Computed values

At the HSE level, Al1 Fe1 O3 (R3c, No. 161) (remark: not the ground state) shows a highest spin magnetic moment among all atomic sites of 4.216 μB. According to r²SCAN, Co1 Nb6 (I4/mmm, No. 139) (-0.75% uniaxial strain along [001]) has a unit cell dimension a of 3.257 Å, a lattice parameter c of 22.15 Å, a mass density of 8.715 g/cm3, an average nearest-neighbor distance of 2.767 Å, a shortest center-to-vertex distance in the Co coordination polyhedron of 2.712 Å and a maximum first-shell Co–neighbour separation r_max of 2.712 Å. According to GGA-PBEsol, Ge1 Se2 Sr1 (Pmc2₁, No. 26) has a me* of 0.24 m₀. According to DFT-LDA, CdSnAs₂ (cadmium tin diarsenide) (Pmn2₁, No. 31) (remark: doubtful: it includes the strain energy of another functional's geometry) has a ΔE relative to the I4̄2d configuration of 44.22 meV/atom. According to r²SCAN, Ag1 Au5 P1 (P4/mmm, No. 123) has a n(589 nm) of 1.872 and an extinction coefficient at 193 nm of 1.669. At the r²SCAN level, Cl4 Ge2 H2 (P2₁/c, No. 14) (remark: doubtful: it includes the strain energy of another functional's geometry) shows a formation energy of -0.65 eV atom⁻¹. At the BLYP+D3 level, BiSBr (P3m1) shows a calculated minimum direct band gap of 1.571 eV. In experiments on BiSBr (Pnma), the smallest direct gap is 2.03 eV (film, photothermal deflection spectroscopy). According to GGA-PBEsol, O8 Ti1 Zr3 (P4̄m2, No. 115) has a mass density of 5.781 g/cm3, an average nearest-neighbor distance of 2.031 Å, a unit cell dimension a of 3.537 Å, a lattice parameter c of 10.32 Å and an average Ti-site bond length (4 nearest neighbors) of 1.987 Å. At the r²SCAN level, C8 Si5 Ti3 (P3m1, No. 156) (-1% biaxial strain in the (11-20) plane) shows a volume of 11.2 Å3/atom. According to GGA-PBEsol, Be4CdS5 (P3m1) has a calculated energy band gap of 1.08 eV. At the GW (G0W0 from PBE) level, Al3 In1 P3 Sb1 (Pmm2, No. 25) (-1% uniaxial strain along [001]) shows a calculated minimum direct band gap of 1.565 eV. According to HSE06+D3, SiCl3 (R-3) (at 0.5 GPa) has a calculated energy band gap of 6.33 eV. According to optB88-vdW, LuNiPb (P63mc) (at 8 GPa) has an electronic density of states near the Fermi level (within about 0.2 eV) of 0.687 states/eV per atom. According to rVV10, C₂₂H₂₄O₄ (P1̄, No. 2) (remark: doubtful: the cell isn't fully relaxed; without LO-TO splitting) has a maximum zone-center phonon frequency (no LO-TO splitting) of 3144 1/cm. At the GGA-PBEsol level, Ge1 Hg2 P4 Si1 (I4̄, No. 82) shows a C33 of 110.0 GPa, a C44 of 53.91 GPa, a Poisson's ratio (Hill) of 0.282, an isotropic aggregate VP of 4.712 km/s, a polycrystalline shear wave velocity of 2.597 km/s and a Debye temperature from elastic wave velocities of 309.9 K. According to PET-OMAD-S+D3(BJ) (machine-learned potential), C₄H₆O₂Se₂ (P1̄, No. 2) (remark: without LO-TO splitting) has a maximum zone-center phonon frequency (no LO-TO splitting) of 3074 1/cm. At the r²SCAN level, Sr₂SnO₄ (distrontium stannate) (P4₂/ncm, No. 138) shows a unit cell dimension a of 5.781 Å, a lattice parameter c of 12.54 Å, a mass density of 5.676 g/cm3, an average nearest-neighbor distance of 2.159 Å, a shortest center-to-vertex distance in the O coordination polyhedron of 2.044 Å and a maximum first-shell O–neighbour separation r_max of 2.067 Å. At the r²SCAN level, Pb4 Si3 Sn5 (P3m1, No. 156) shows a volume of 33.1 Å3/atom. According to GGA-PBEsol, Eu3 Se2 Sn2 Te3 (C2/m, No. 12) has an average Eu-site bond length (6 nearest neighbors) of 3.108 Å. According to GGA-PBEsol, Ge1 Mn8 (I4/mmm, No. 139) (+1.6% biaxial strain in the (001) plane) has an electronic density of states near the Fermi level (within about 0.2 eV) of 1.218 states/eV per atom, a strain energy of 4.356 meV/atom and an average in-plane stress (tensile positive) of 4.043 GPa. At the HISS level, Au5 Co1 Fe1 Pt1 (Pmm2, No. 25) shows an electronic density of states near the Fermi level (within about 0.2 eV) of 0.286 states/eV per atom, a DOS spin polarization near EF of -22.74 % and a highest spin magnetic moment among all atomic sites of 3.655 μB. According to HSE, Ba4 Ga1 (I4/m, No. 87) has a lowest Γ-point phonon frequency excluding acoustic modes (imaginary reported as negative) of 40.11 1/cm. At the r²SCAN level, Au1 Mg3 Rh4 (P4/mmm, No. 123) shows a formation energy of -0.31 eV atom⁻¹. At the GGA-PBEsol level, Ta3Zn (Pm-3n) shows a B0 of 193 GPa.